Computed values

In2Ni3Cu3Sb2 [Pmm2], -2.4% (001) biaxial strain by PBEsol => longest distance from In to its first shell of neighbours 2.897 Å, strain normal to the (001) plane 2.751 %
InAlP2 [P-4m2], -1% uniaxial strain along [001] by GW (G0W0@PBE) => calculated smallest direct gap 2.416 eV [experiment: In0.5Al0.5P (zincblende random alloy, F-43m): smallest direct gap 2.6 eV (film, low-temperature optical absorption)]